Calculated properties

r2SCAN+D3(BJ) predicts that BeBrCl (Ima2) (+2% uniaxial strain along [001]) has an energy difference ΔE with respect to the unstrained lattice of 0.201 meV/atom and a uniaxial stress (+ tensile, − compressive) of 0.203 GPa.

HSE06@PBE gives HfSi2N4 (Cc) (at 4 GPa) a calculated direct gap E_g,dir of 3.370 eV.

r2SCAN+rVV10 predicts that platinum ditelluride (P-3m1) (remark: without LO-TO splitting) has a highest phonon wavenumber at q = 0 (without LO–TO splitting) of 169 cm-1.

r2SCAN gives ZrO2 (P42/nmc) (at 1.5 GPa) (remark: without LO-TO splitting) a highest phonon wavenumber at q = 0 (without LO–TO splitting) of 655 cm-1. In the lab, ZrO2 (tetragonal, P42/nmc) at ambient pressure shows a highest zone-centre phonon of 648 cm⁻¹ (powder, Raman spectroscopy).

vdW-DF2 gives ordered In0.5Sc0.25Al0.25N (Cm) an electron band mass of 0.20 mₑ.

PBEsol gives Al2Sc2YN5 (R3m) (R3m order with 10% unlike pairs) a DOS within ~0.4 eV of E_F of 0.040 states/eV per atom and an energy relative to the R3m ordering with 20% unlike pairs of 3.283 meV/atom.

SevenNet-l3i5 (machine-learned potential) predicts that TaBaPO2 (P4/mmm) has a V/N of 17 A^3/atom.

LDA gives a sheet of In3Ga3Se4Te2 (remark: doubtful) a CBM depth below vacuum of 4.2 eV.